DFT results

crystal; symmetry; case; functional; remark; result; experiment
NaIrS₂; R-3m; -; PET-OMAD-S (machine-learned potential); -; "G_H 37.85 GPa; Hill-averaged Young's modulus 97.43 GPa; elastic stiffness constant C11 185.1 GPa; elastic stiffness constant C12 65.28 GPa; elastic stiffness constant C13 44.90 GPa; elastic stiffness constant C33 77.93 GPa"; -
tetragonal SrC2; I4/mmm; -2.4% biaxial strain in the (110) plane; PBEsol0; -; theoretical E_gap 3.49 eV; -
MgAg₂SiS₄; I-4; -; PET-MAD-S 1.6 (machine-learned potential); -; "elastic stiffness constant C44 18.89 GPa; ν (Hill average) 0.382; longitudinal sound speed in the polycrystalline material 4.546 km s⁻¹; transverse sound velocity v_t of the polycrystalline aggregate 1.989 km s⁻¹; Debye temperature from elastic wave velocities 239.7 K"; -
CaTiB₄; P6/mmm; -; optB88-vdW; -; average DOS within approximately ±0.2 eV of the Fermi level 0.325 states/eV per atom; -
PdAu₂In; P4/mmm; -; HSE06; without LO-TO splitting; highest Γ-point phonon frequency 153 cm^-1; -
Sc₃RuRh₂Ga₃; P-62m; -; GGA-PBEsol; -; "lowest optical-branch frequency at the BZ center (negative for an imaginary mode) 65.80 cm^-1; phonon-induced electrical resistivity parallel to the basal plane at room temperature 88.85 micro-ohm cm; phonon-limited resistivity along the c axis at room temperature 44.30 micro-ohm cm; electron-phonon coupling constant λ 0.653; electronic mean free path ℓ at room temperature 2.954 nm"; -
wurtzite-derived Zn₂PN₃; -; +1% (010) biaxial strain; HSE06; -; theoretical E_gap 4.05 eV; unstrained Zn2PN3 (Cmc21): band gap 3.7 eV (powder, diffuse reflectance)
Al₃BN₂P₂; P-4m2; at a pressure of 4 GPa; r²SCAN; -; theoretical E_gap 0.64 eV; -
CuNO₃ (cuprous nitrate); R-3c; -; SevenNet-l3i5 (machine-learned potential); -; E_form -0.21 eV/atom; -
Cd3Al3Sb3SO2; Cm; -; MACE-MPA-0 (machine-learned potential); -; bulk modulus K 47 GPa; -
Tl₂MnCl₅Br; I4mm; lattice parameters set to Cs₂MnCl₅Br values; r2SCAN+rVV10; -; largest local magnetic moment (spin contribution) 3.038 μ_B; -
Ba4CuZn; P4/mmm; -; HSE03+SOC; -; average DOS within approximately ±0.2 eV of the Fermi level 1.112 states/eV per atom; -
Ac₄Se₃STe₂; Cm; [010] axis strained uniaxially by -0.5%; HSE06; -; theoretical E_g (direct) 3.036 eV; -
AcCuF₆; C2/m; at a pressure of 10 GPa; r2SCAN+rVV10; -; largest local magnetic moment (spin contribution) 1.243 μ_B; -
Fe2ZnGaAl2; Amm2; -; HSE06; -; average DOS within approximately ±0.4 eV of the Fermi level 0.260 states/eV per atom; -
HgTeSeS; C2/m; -; HLE16; doubtful; "average ε_∞ 11.14; orientationally averaged refractive index in the long-wavelength limit 3.338"; -
Ni₇Au; Fm-3m; -; GGA-PBEsol; -; "elastic stiffness constant C44 128.0 GPa; largest local magnetic moment (spin contribution) 0.688 μ_B; ν (Hill average) 0.315; longitudinal sound speed in the polycrystalline material 5.539 km s⁻¹; transverse sound velocity v_t of the polycrystalline aggregate 2.876 km s⁻¹; Debye temperature from elastic wave velocities 427.3 K"; -
BaGa₄Ge₃; P4/mmm; -; PET-OMat-S (machine-learned potential); -; "elastic stiffness constant C44 17.51 GPa; ν (Hill average) 0.354; longitudinal sound speed in the polycrystalline material 3.322 km s⁻¹; transverse sound velocity v_t of the polycrystalline aggregate 1.577 km s⁻¹; Debye temperature from elastic wave velocities 186.3 K"; -
SrThBr₆; R-3; -; GGA-PBEsol; without LO-TO splitting; highest Γ-point phonon frequency 186 cm^-1; -
Nb₇Cu; P4/mmm; lattice parameters set to Nb₇Au values; HSE06; -; lowest optical-branch frequency at the BZ center (negative for an imaginary mode) 75.13 cm^-1; -
Mg₄IrCu; I422; at a pressure of 5 GPa; r²SCAN; without LO-TO splitting; highest Γ-point phonon frequency 329 cm^-1; -
LuAu2Si2; I4/mmm; -; GGA-PBEsol; -; average DOS within approximately ±0.2 eV of the Fermi level 0.223 states/eV per atom; -
HfZrGe₂O₈; Cmmm; -; GGA-PBEsol; -; cell volume per atom 11.1 Å3/atom; -
AgCuZnSiSe₄; I-4; -; HSE06; -; cell volume per atom 22.9 Å3/atom; -
Zr₄CoNi; I422; -; HLE17; -; average DOS within approximately ±0.4 eV of the Fermi level 1.242 states/eV per atom; -
BeTe (beryllium telluride); F-43m; +3.38% shear, axes [110] and [001]; GGA-PBEsol; -; "lowest optical-branch frequency at the BZ center (negative for an imaginary mode) 461.9 cm^-1; κ_l,avg (300 K) 81.71 W m⁻¹ K⁻¹; isotopically pure lattice thermal conductivity κ_pure at room temperature, averaged over x, y and z 162.3 W m⁻¹ K⁻¹"; -
Ba₄Pt; P2/m; -; GGA-PBEsol; -; cell volume per atom 50.5 Å3/atom; -
Al₅P₂As₃; R3m; -; PET-MAD-S 1.6 (machine-learned potential); -; "lowest optical-branch frequency at the BZ center (negative for an imaginary mode) 55.33 cm^-1; κ_l,avg (300 K) 56.14 W m⁻¹ K⁻¹; lattice thermal conductivity perpendicular to the c axis at room temperature 64.98 W m⁻¹ K⁻¹; lattice contribution to the c-axis thermal conductivity at room temperature 38.45 W m⁻¹ K⁻¹; isotopically pure lattice thermal conductivity κ_pure at room temperature, averaged over x, y and z 56.14 W m⁻¹ K⁻¹"; -
ScCu2In3; P6/mmm; -; GGA-PBEsol; -; E_form 0.00 eV/atom; -
CaAuLi; Imm2; at a pressure of 1.5 GPa; PET-OMat-S (machine-learned potential); -; lowest optical-branch frequency at the BZ center (negative for an imaginary mode) 54.96 cm^-1; -
Cd₂HgSTe₂; Imm2; -; r²SCAN; -; m_h* (harmonic average over directions) 0.152 m0; -
Rb₂KAu₃Bi₂; R-3m; at a pressure of 3 GPa; r²SCAN; doubtful; "average ε_∞ 11.18; orientationally averaged refractive index in the long-wavelength limit 3.343"; -